Compound & Symmetry & System & Theory & V/N [Å³ per atom] & measured \\
\hline
SrZnSSe & R3m & - & SCAN+rVV10 & 23 & - \\
CaTaNbCo3 & I4/mmm & - & PBEsol & 16 & - \\
β-U$_{3}$O$_{8}$ & - & - & rVV10+U & 16 & volume = 15.27 Å³/atom (diffraction) \\
YPd$_{6}$Sb & P4/mmm & uniaxial strain ε = +2.4% along [001] & PET-MAD-S 1.6 (machine-learned potential) & 17 & - \\